DFT results

tetragonal RhIrBaB2 [I-4m2]
functional: DFT (PBEsol)
volume per atom: 17.1 Å³/atom

orthorhombic AlGa3N2As2 [Cmm2]
functional: r2SCAN meta-GGA
volume per atom: 16.2 Å³/atom

tetragonal RhCo4 [I4/m], -1% equibiaxial strain in (001)
functional: SevenNet-l3i5 (machine-learned potential)
volume per atom: 11.4 Å³/atom

tetragonal Al6TaCu [P4/mmm]
functional: PET-MAD-S 1.6 (machine-learned potential)
volume per atom: 15.1 Å³/atom

rhombohedral Sn2Pb3SeTe4 [R-3m]
functional: optB88-vdW
volume per atom: 33.1 Å³/atom

triclinic SbClBr2 [P1]
functional: PET-MAD-S 1.6+D3(BJ) (machine-learned potential)
volume per atom: 34.1 Å³/atom

monoclinic TaLaO4 [P2/c]
functional: DFT (PBEsol)
volume per atom: 13.5 Å³/atom
measured: TaLaO4 (Cmc21): volume 13.72 Å³/atom (diffraction)

tetragonal Zn2CdMgTe4 [P-42m]
functional: PET-MAD-S 1.6+D3(BJ) (machine-learned potential)
volume per atom: 30.7 Å³/atom